Calculated properties

GLLB-SC predicts that zinc-blende aluminum arsenide in F-43m has a theoretical band gap Eg of 2.51 eV. When it is measured, the band gap is 2.16 eV (298 K).

DFT (PBE) gives NbTaO5 in Pmn21 an average volume per atom of 14.2 Å³ per atom.

DFT (PBEsol) gives rhombohedral silver bismuth selenide a length of lattice vector a of 4.132 angstrom and a lattice parameter c of 19.26 angstrom. Experimentally, it has a = 4.165, c = 19.793 Å (diffraction).

PBEsol+D3(BJ) predicts that post-perovskite sodium magnesium fluoride has a CBM effective mass of 0.53 mₑ.